Simulation summary

RbKGe$_2$H$_6$ (space group Pm) by PET-OMat-S (machine-learned potential) => cell volume per atom 18.7 Å3/atom
CdHfN2 (space group P3m1) by r2SCAN => cell volume per atom 13.6 Å3/atom
Mg$_2$ScTiIr$_2$Zn$_2$ (space group P-4m2) by SOGGA => cell volume per atom 15.5 Å3/atom
Ta-V-Cr compound Ta$_5$VCr$_2$ (space group I4/mmm) by r2SCAN => cell volume per atom 15.8 Å3/atom
W-Ni compound WNi$_8$ (space group I4/mmm) by MACE-MPA-0 (machine-learned potential) => cell volume per atom 11.4 Å3/atom
C6H3Cl2NO2 (space group P21/m), at 6 GPa by rVV10 => cell volume per atom 10.1 Å3/atom; vs measured: C6H3Cl2NO2 (P21/m) at ambient pressure: volume 13.26 Å³/atom (293 K, diffraction)
Li$_2$MgSiS$_4$ (space group I-4), under biaxial strain of -1% in the (001) plane by PET-MAD-S 1.6 (machine-learned potential) => cell volume per atom 20.1 Å3/atom
LiH$_3$N$_3$C$_3$Se$_3$Cl (space group R3m), under 8 GPa by PET-OMat-S+D3(BJ) (machine-learned potential) => cell volume per atom 14.0 Å3/atom
LiBeP (space group P63/mmc) by optPBE-vdW => cell volume per atom 14.2 Å3/atom; vs measured: LiBeP (P4/nmm): volume 13.15 Å³/atom (diffraction)
Re-Pd compound RePd$_{12}$ (space group Im-3) by PBEsol => cell volume per atom 15.1 Å3/atom
MgCdGe2As4 (space group C2), C2 order by SevenNet-l3i5+D3(BJ) (machine-learned potential) => cell volume per atom 24.9 Å3/atom
CH7N7O4 (space group Pc), at 1.5 GPa by SCAN+rVV10 => cell volume per atom 8.1 Å3/atom; vs measured: CH7N7O4 (Pc) at ambient pressure: volume 9.59 Å³/atom (293 K, diffraction)
Mn2Mo3Pt2Ni3 (space group P4/mmm) by PBEsol => cell volume per atom 13.2 Å3/atom
In$_4$PSb$_3$ (space group I222) by PBEsol => cell volume per atom 25.1 Å3/atom
Mg6S4SeTe (space group Cm) by PET-OMat-S (machine-learned potential) => cell volume per atom 25.4 Å3/atom
La3Fe2Sn7 (space group Cmmm) by SevenNet-l3i5 (machine-learned potential) => cell volume per atom 25.6 Å3/atom
Pd-Ni compound Pd$_5$Ni$_4$ (space group Immm) by PBEsol => cell volume per atom 12.8 Å3/atom
zirconium titanium vanadium nitride ZrTiVN$_3$ (space group P3m1) by PET-OMat-S (machine-learned potential) => cell volume per atom 10.2 Å3/atom
Hg2Zn5S5Se2 (space group R3m), +1.6% biaxial strain in the (0001) plane by r2SCAN => cell volume per atom 22.7 Å3/atom
Sr-Pd-Ag compound Sr$_2$PdAg (space group P4/mmm) by PET-MAD-S 1.6 (machine-learned potential) => cell volume per atom 27.2 Å3/atom
sodium silver phosphide Na$_2$AgP (space group Cmcm) by PBEsol => cell volume per atom 21.2 Å3/atom
BaPb$_2$GaO$_4$F (space group I4/mcm) by PBEsol => cell volume per atom 15.3 Å3/atom
Cr-Ir compound CrIr$_3$ (space group Pm-3m) by PET-OMat-S (machine-learned potential) => cell volume per atom 13.9 Å3/atom
Co-Ni-Cu compound CoNiCu$_3$ (space group Imm2) by r2SCAN => cell volume per atom 11.2 Å3/atom